DFT results

Within r2SCAN, Au3VTe4 (P-43m) is found to have a hole conductivity effective mass (directional harmonic mean) of 0.291 m_e, a VRH shear modulus G of 14.43 GPa, an isotropic Young's modulus in the Voigt–Reuss–Hill (VRH) scheme of 37.24 GPa, an elastic stiffness c11 of 48.50 GPa and an elastic stiffness c12 of 20.10 GPa.
Within r2SCAN, TaCr2Mn (F-43m) (-1.2% (111) biaxial strain) is found to have a N(E) within ~0.2 eV of EF of 0.500 states/eV per atom, a Fermi-surface average of vF of 2.580 10⁵ m/s, a strain energy of 4.065 meV atom⁻¹ and an average of the two in-plane principal stresses (tension taken as positive) of -4.358 GPa.
Within PBEsol, LiRuF6 (P312) (+2% (11-20) biaxial strain) is found to have a maximum atom-resolved spin moment of 1.718 μB, a strain energy of 1.687 meV atom⁻¹ and an average of the two in-plane principal stresses (tension taken as positive) of 1.067 GPa.
Hf2Sn (Cmmm) ((100) plane strained biaxially by +2%, remaining dimensions unchanged) was studied in HSE06, where its N(E) within ~0.2 eV of EF equals 0.545 states/eV per atom, its strain energy equals 12.68 meV atom⁻¹ and its average of the two in-plane principal stresses (tension taken as positive) equals 4.465 GPa.
In5P2AsN2 (R3m) was studied in HSE06, where its volume per atom equals 22 Å³ per atom.
VCrO2 (R-3m) was studied in r2SCAN (remark: not the ground state; doubtful: it relaxed to a cell whose proportions differ from the given one's by over 8%), where its heat of formation equals -1.9 eV/atom.
HP1-SiS2 (P21/c) (+2.4% uniaxial strain along [010]) was studied in PET-OMat-S+D3(BJ) (machine-learned potential), where its wavenumber of the lowest-lying optical phonon at the Brillouin zone centre (negative if imaginary) equals 83.60 cm-1.
Within PBEsol, ordered Cd0.25Zn0.75S (P-4m2) (remark: doubtful) is found to have a lattice thermal conductivity κL along c at 300 K of 10.73 W/m-K.
Within vdW-DF3-opt2, CaPt2Sn (P4/mmm) is found to have a N(E) within ~0.2 eV of EF of 0.451 states/eV per atom and a Fermi-surface average of vF of 6.829 10⁵ m/s.
H2SO4 (C2/c) (at 1.5 GPa) was studied in r2SCAN+D3(BJ) (remark: doubtful), where its lattice parameter a equals 8.095 Å, its unit cell dimension c equals 8.339 Å, its minimum first-shell coordination distance d_min of O equals 0.998 Å and its dilatation ΔV/V equals -7.074 %. Measurements on H2SO4 (C2/c) find a = 8.181, b = 4.696, c = 8.563 Å (113 K, diffraction, on the paper's own axes).
Within SevenNet-0 (machine-learned potential), LiGaSeS (I2_12_12_1) is found to have a heat of formation of -1.0 eV/atom.
ZnSnSbBi (R3m) was studied in HSE06 (remark: doubtful: it includes the strain energy of another functional's geometry), where its heat of formation equals 0.0 eV/atom.
InGaAlP3 (Cc) was studied in r2SCAN+D4 (remark: doubtful: it includes the strain energy of another functional's geometry), where its heat of formation equals -0.5 eV/atom.
Within PBEsol, BN (F-43m) (+1.5% shear strain between [110] and [001]) is found to have a wavenumber of the lowest-lying optical phonon at the Brillouin zone centre (negative if imaginary) of 1027 cm-1, a direction-averaged lattice contribution to the thermal conductivity at 300 K of 847.4 W/m-K and an average κL at 300 K (isotopically pure) of 1787 W/m-K. In experiments on unstrained BN (cubic, F-43m), the thermal conductivity is 6 W/(cm K), or 600 W/(m K) (polycrystal).
Within LDA, NaTi2BiO6 (R3) is found to have a heat of formation of -2.7 eV/atom.
Within BEEF-vdW, NbAu2 (P6/mmm) is found to have a calculated electronic band gap of 0.0 eV.